DFT-r2SCAN predicts that FrLi5(BO3)2 [C2/c, No. 15] has a principal component of the electric field gradient at the francium site of -18.9 ×10²¹ V/m², a ηQ(Fr) of 0.99, a principal component of the electric field gradient at the boron site of 2.66 ×10²¹ V/m², a ηQ(B) of 0.12, a magnitude of the B quadrupole coupling constant of 2.61 MHz and a maximum boron nuclear quadrupole resonance (NQR) frequency of 1.31 MHz.
DFT-r2SCAN predicts that hollandite TiO2 has a principal component of the electric field gradient at the titanium site of -2.49 ×10²¹ V/m², a ηQ(Ti) of 0.93, a magnitude of the Ti quadrupole coupling constant of 14.9 MHz and a maximum titanium nuclear quadrupole resonance (NQR) frequency of 2.89 MHz. When TiO2 (I41/amd) is measured, the quadrupole coupling is 4.79 MHz (for Ti, for ⁴⁹Ti, at room temperature, by nuclear magnetic resonance, on a powder). When TiO2 (P42/mnm) is measured, the field gradient asymmetry is 0.19 (for Ti, at room temperature, by nuclear magnetic resonance, on a powder).
DFT-r2SCAN gives the thulium rhenium oxide Tm5Re2O12 [C2/m, No. 12] a principal component of the electric field gradient at the rhenium site of 21.6 ×10²¹ V/m², a ηQ(Re) of 0.59, a magnitude of the Re quadrupole coupling constant of 1012 MHz and a maximum rhenium nuclear quadrupole resonance (NQR) frequency of 287 MHz.
DFT-r2SCAN predicts that the Ba-Sr-Ca compound BaSr2Ca6 [P4_2/mnm, No. 136] has a principal component of the electric field gradient at the barium site of -2.50 ×10²¹ V/m², a ηQ(Ba) of 0.41, a magnitude of the Ba quadrupole coupling constant of 14.3 MHz, a maximum barium nuclear quadrupole resonance (NQR) frequency of 7.33 MHz, a principal component of the electric field gradient at the strontium site of -0.95 ×10²¹ V/m² and a ηQ(Sr) of 0.28.
DFT-r2SCAN gives ZnPtTeO6 [P-31c, No. 163] a principal component of the electric field gradient at the zinc site of -0.42 ×10²¹ V/m², a ηQ(Zn) of 0.00, a magnitude of the Zn quadrupole coupling constant of 1.25 MHz, a maximum zinc nuclear quadrupole resonance (NQR) frequency of 0.374 MHz, a principal component of the electric field gradient at the tellurium site of 7.14 ×10²¹ V/m² and a ηQ(Te) of 0.00.
r²SCAN+rVV10 predicts that the sodium thallium cadmium bromide NaTlCd2Br6 [C2/c, No. 15] has a principal component of the electric field gradient at the sodium site of -0.58 ×10²¹ V/m², a ηQ(Na) of 0.03, a magnitude of the Na quadrupole coupling constant of 1.45 MHz, a maximum sodium nuclear quadrupole resonance (NQR) frequency of 0.725 MHz, a principal component of the electric field gradient at the thallium site of -4.88 ×10²¹ V/m² and a ηQ(Tl) of 0.70.
DFT-r2SCAN predicts that the Mn-Rh-Pt compound Mn2RhPt [I4/mmm, No. 139] has a principal component of the electric field gradient at the manganese site of -1.45 ×10²¹ V/m², a ηQ(Mn) of 0.00, a magnitude of the Mn quadrupole coupling constant of 11.6 MHz, a maximum manganese nuclear quadrupole resonance (NQR) frequency of 3.47 MHz, a principal component of the electric field gradient at the rhodium site of 2.43 ×10²¹ V/m² and a ηQ(Rh) of 0.00.
r²SCAN+U predicts that TlCuAsO4 [C2/c, No. 15] has a principal component of the electric field gradient at the thallium site of -12.1 ×10²¹ V/m², a ηQ(Tl) of 0.50, a principal component of the electric field gradient at the copper site of -8.74 ×10²¹ V/m², a ηQ(Cu) of 0.27, a magnitude of the Cu quadrupole coupling constant of 46.5 MHz and a maximum copper nuclear quadrupole resonance (NQR) frequency of 23.5 MHz.
r²SCAN+rVV10 gives the potassium calcium chloride K2CaCl4 [Pbam, No. 55] a principal component of the electric field gradient at the potassium site of -1.24 ×10²¹ V/m², a ηQ(K) of 0.89, a magnitude of the K quadrupole coupling constant of 1.80 MHz, a maximum potassium nuclear quadrupole resonance (NQR) frequency of 1.01 MHz, a principal component of the electric field gradient at the calcium site of -1.93 ×10²¹ V/m² and a ηQ(Ca) of 0.93.
DFT-r2SCAN predicts that La3Ge [Pnma] has a principal component of the electric field gradient at the germanium site of -4.03 ×10²¹ V/m², a ηQ(Ge) of 0.82, a magnitude of the Ge quadrupole coupling constant of 19.1 MHz and a maximum germanium nuclear quadrupole resonance (NQR) frequency of 3.00 MHz.
DFT-r2SCAN gives RaBOF3 [P2_1/c, No. 14] a principal component of the electric field gradient at the radium site of 13.6 ×10²¹ V/m², a ηQ(Ra) of 0.26, a principal component of the electric field gradient at the boron site of -1.13 ×10²¹ V/m², a ηQ(B) of 0.68, a magnitude of the B quadrupole coupling constant of 1.11 MHz and a maximum boron nuclear quadrupole resonance (NQR) frequency of 0.598 MHz.
DFT-r2SCAN gives the La-Pd-Zn compound La3PdZn2 [P4/mmm, No. 123] a principal component of the electric field gradient at the palladium site of -2.23 ×10²¹ V/m², a ηQ(Pd) of 0.00, a magnitude of the Pd quadrupole coupling constant of 35.6 MHz, a maximum palladium nuclear quadrupole resonance (NQR) frequency of 10.7 MHz, a principal component of the electric field gradient at the zinc site of 0.83 ×10²¹ V/m² and a ηQ(Zn) of 0.00.
DFT-r2SCAN predicts that the Ta-V-Mo compound Ta6VMo [I4/mmm, No. 139] has a principal component of the electric field gradient at the vanadium site of 0.63 ×10²¹ V/m², a ηQ(V) of 0.25, a magnitude of the V quadrupole coupling constant of 0.794 MHz, a maximum vanadium nuclear quadrupole resonance (NQR) frequency of 0.169 MHz, a principal component of the electric field gradient at the molybdenum site of -1.98 ×10²¹ V/m² and a ηQ(Mo) of 0.04.
r²SCAN+rVV10 predicts that 2H-PbI2 has a principal component of the electric field gradient at the lead site of 1.53 ×10²¹ V/m², a ηQ(Pb) of 0.00, a principal component of the electric field gradient at the iodine site of 1.06 ×10²¹ V/m², a ηQ(I) of 0.00, a magnitude of the I quadrupole coupling constant of 17.7 MHz and a maximum iodine nuclear quadrupole resonance (NQR) frequency of 5.30 MHz.
DFT-r2SCAN gives BaCu2SiS4 [I222] a principal component of the electric field gradient at the barium site of 6.30 ×10²¹ V/m², a ηQ(Ba) of 0.42, a magnitude of the Ba quadrupole coupling constant of 35.9 MHz, a maximum barium nuclear quadrupole resonance (NQR) frequency of 18.5 MHz, a principal component of the electric field gradient at the copper site of -9.71 ×10²¹ V/m² and a ηQ(Cu) of 0.08.
DFT-r2SCAN gives Y2Pd14B5 [I41/amd] a principal component of the electric field gradient at the yttrium site of -3.68 ×10²¹ V/m² and a ηQ(Y) of 0.31.